Simulation summary

Q: What does PBEsol+SOC give for CdTe (cadmium telluride)?
A: The computed maximum gap around the Fermi energy is 0.382 eV and the computed highest occupied to lowest unoccupied eigenvalue gap is 0.382 eV.
As measured, CdTe (F-43m) has a band gap of 1.44 eV (298 K).

Task: estimate the DFT-LDA result for a Pt4AgCu5(101) slab [P4/mmm, No. 123] (10.8-Å-thick slab).
Answer: DOS near EF (about ±0.2 eV) 0.735 states/eV per atom

Q: What does r2SCAN meta-GGA give for FeCoPt4Ni2 [I4/mmm] (remark: doubtful: it includes the strain energy of another functional's geometry)?
A: The E_f is -0.20 eV/atom.

Q: What does PET-OMat-S (machine-learned potential) give for Ag6InAu [P4/mmm, No. 123]?
A: The V/N is 18.4 Å^3/atom.

Q: What does HSE03 give for PdTl2Cl6 [Fm-3m, No. 225]?
A: The computed band gap is 2.08 eV.

Q: What does GGA-PBEsol give for substitutional P on the C site (P_C) (site 2 of 3) in Ti4W4C5 [R3m, No. 160] (on 1 of 10 sublattice sites)?
A: The DOS near EF (about ±0.4 eV) is 0.461 states/eV per atom.

Task: estimate the r2SCAN+rVV10 result for the (010) surface of Mg2CdZnO4 [Cm] (6.7 Å film) (remark: doubtful: it includes the strain energy of another functional's geometry).
Answer: surface energy σ 1.33 J m-2

Task: estimate the N12 result for a neutral Mg monovacancy (V_Mg) (6-fold site) in Mg2GaAl3O8 [R3m, No. 160] (supercell size: 56 atoms).
Answer: computed maximum gap around the Fermi energy 3.263 eV and computed highest occupied to lowest unoccupied eigenvalue gap 0.173 eV

Q: What does GGA-PBEsol give for a neutral Nb monovacancy (V_Nb) in ordered Ta0.5Nb0.5C [R3m, No. 160] (supercell size: 28 atoms)?
A: The DOS near EF (about ±0.4 eV) is 0.268 states/eV per atom.

Q: What does SOGGA give for neutral Li in an interstitial position (Li_i) in SrCoSeO6 [P312, No. 149] (supercell size: 27 atoms)?
A: The DOS near EF (about ±0.4 eV) is 0.376 states/eV per atom, the spin polarization near EF is -62.00 %, the total magnetization of the cell is 2.001 Bohr magnetons and the largest single-site spin moment (m_max) is 0.473 Bohr magnetons.

Q: What does HISS+SOC give for a Ba4GeBr4(110) slab [C2/m, No. 12] (13.5-Å-thick slab)?
A: The computed smallest direct gap is 1.063 eV.

Q: What does MN15 give for La4MnOSe6 [P63mc, No. 186]?
A: The computed maximum gap around the Fermi energy is 4.030 eV, the computed highest occupied to lowest unoccupied eigenvalue gap is 4.030 eV and the largest single-site spin moment (m_max) is 4.468 Bohr magnetons.

Q: What does DFT-LDA give for Se substituting for O (site 1 of 2) in MoO2 [R3m] (1 in 24) (remark: doubtful: it includes the strain energy of another functional's geometry)?
A: The energy of substitution is 3.16 eV.

Q: What does r2SCAN meta-GGA give for substitutional Ni on the Ag site (Ni_Ag) in Ag2Zn7 [P-31m, No. 162] (on 1 of 6 sublattice sites)?
A: The DOS near EF (about ±0.4 eV) is 0.270 states/eV per atom.

Task: estimate the GGA-PBEsol result for a (0001) slab of Mn3N2 (manganese(II) nitride) [R-3c, No. 167] (6.8-Å-thick slab).
Answer: surface energy σ 1.52 J m-2

Task: estimate the r2SCAN meta-GGA result for Y6Pb3GeSi4 [P1, No. 1].
Answer: V/N 24.0 Å^3/atom

Q: What does GGA-PBEsol give for a Pb3Se2Te(110) slab [P2/m, No. 10] (11.4-Å-thick slab)?
A: The ionization potential (IP) is 4.65 eV.

Q: What does r2SCAN+rVV10 give for a sheet of WMoS3Se [Pmn21, No. 31] (2L) (remark: doubtful)?
A: The ionization potential (IP) is 5.90 eV.

Q: What does MACE-MPA-0 (machine-learned potential) give for NaScP2O7 (sodium scandium diphosphate) [C2, No. 5]?
A: The V/N is 12.2 Å^3/atom.
Experimentally, NaScP2O7 (P21/c) has a volume of 13.09 Å³/atom (293 K, diffraction).

Task: estimate the HSE06 hybrid DFT result for a neutral C-on-B antisite (C_B) in Zr6B2CS3 [P-1, No. 2] (supercell size: 36 atoms).
Answer: DOS near EF (about ±0.4 eV) 0.262 states/eV per atom

Task: estimate the GGA-PBEsol result for Ag2B2MnO6 [R-3, No. 148].
Answer: computed maximum gap around the Fermi energy 1.261 eV and computed highest occupied to lowest unoccupied eigenvalue gap 1.261 eV

Task: estimate the r2SCAN meta-GGA result for a BaFe2H6(10-11) slab [P6/mmm, No. 191] (9.2-Å-thick slab).
Answer: DOS near EF (about ±0.2 eV) 0.131 states/eV per atom, spin polarization near EF -1.01 % and largest single-site spin moment (m_max) 2.670 Bohr magnetons

Q: What does r2SCAN meta-GGA give for a neutral Ca-on-Ga antisite (Ca_Ga) in CaAu6Ga2 [P-31m, No. 162] (supercell size: 27 atoms)?
A: The DOS near EF (about ±0.4 eV) is 0.332 states/eV per atom.

Task: estimate the r2SCAN meta-GGA result for Cu2InO4 [I41/a, No. 88].
Answer: DOS near EF (about ±0.4 eV) 0.267 states/eV per atom, spin polarization near EF 84.82 % and largest single-site spin moment (m_max) 0.332 Bohr magnetons

Task: estimate the rev-vdW-DF2 result for a Ba2NiP(11-20) slab [R3m, No. 160] (8.2-Å-thick slab).
Answer: vacuum work function 2.56 eV

Task: estimate the r2SCAN meta-GGA result for substitutional Cr on the Fe site (Cr_Fe) in FeCo2S4 [I41/amd, No. 141] (on 1 of 4 sublattice sites).
Answer: DOS near EF (about ±0.4 eV) 0.747 states/eV per atom

Task: estimate the HSE06 hybrid DFT result for a VNi2Ge(010) slab [P21/m, No. 11] (5.7-Å-thick slab).
Answer: vacuum work function 4.64 eV

Q: What does HSEsol+SOC give for a (101) film of LaYAu4 (about 10 Å thick)?
A: The computed band gap is 0.00 eV.

Q: What does r2SCAN meta-GGA give for the (100) surface of W2Mo [I4/mmm] (11.0 Å film)?
A: The ⟨dNN⟩ is 2.672 Å, the film thickness (nucleus to nucleus) is 9.216 Å and the shortest interatomic distance is 2.624 Å.

Task: estimate the PET-OMAD-S (machine-learned potential) result for a Sn2Si7C(11-20) slab [R3m, No. 160] (3.8-Å-thick slab).
Answer: surface energy σ 1.01 J m-2

Task: estimate the GGA-PBEsol result for Au7Ag5 [C2/m, No. 12].
Answer: V/N 16.8 Å^3/atom

Q: What does GGA-PBEsol give for a TlCdSb(010) slab [Pnma, No. 62] (4.9-Å-thick slab)?
A: The CBM depth below vacuum is 3.76 eV.